{"formula": "rhombohedral Mo3W3CoIr intermetallic", "sg": "#146", "xc": "SCAN", "magnetic moment [μB per atom]": 0.33}
{"formula": "Ta3Mn3Sb2", "sg": "Pmm2", "xc": "vdW-DF", "magnetic moment [μB per atom]": 0.71}
{"formula": "monoclinic Fe2Ni3 intermetallic", "sg": "#12", "case": "(100) facet, 10.6 Å film", "xc": "DFT (LDA)", "magnetic moment [μB per atom]": 1.40}
{"formula": "cubic CuRu3 intermetallic", "sg": "#221", "xc": "DFT (r2SCAN)", "magnetic moment [μB per atom]": 0.74}
{"formula": "orthorhombic Ca1 Mn1 O6 Sr1 Ti1", "sg": "#47", "xc": "LDA+U", "magnetic moment [μB per atom]": 0.30}
{"formula": "tetragonal strontium copper tungstate", "sg": "#87", "xc": "DFT-PBEsol", "magnetic moment [μB per atom]": 0.08}
{"formula": "BiCrS2Br2", "sg": "Pmm2", "case": "sheet, 2 layers", "xc": "DFT (LDA)", "magnetic moment [μB per atom]": 0.50}
{"formula": "NiAs-type CrTe", "sg": "P63/mmc", "case": "(11-20) surface, 6.1 Å film", "xc": "DFT (r2SCAN)", "magnetic moment [μB per atom]": 2.00}
{"formula": "B20 manganese monosilicide(001) slab", "case": "8.9 Å film", "xc": "DFT-PBE", "magnetic moment [μB per atom]": 0.76}
{"formula": "rhombohedral CrCl3", "sg": "R-3", "case": "sheet, 1 layer", "xc": "DFT (r2SCAN)", "magnetic moment [μB per atom]": 0.75}
{"formula": "rhombohedral CuFe intermetallic", "sg": "#166", "expt.": "CuFe (alloy, Fm-3m): saturation moment per atom = 1.162 μB (0 K, saturation magnetization)", "xc": "DFT-PBE", "magnetic moment [μB per atom]": 1.26}
{"formula": "monoclinic ordered TiCl1.5I1.5", "sg": "#6", "xc": "PBE+D3(BJ)", "magnetic moment [μB per atom]": 0.03}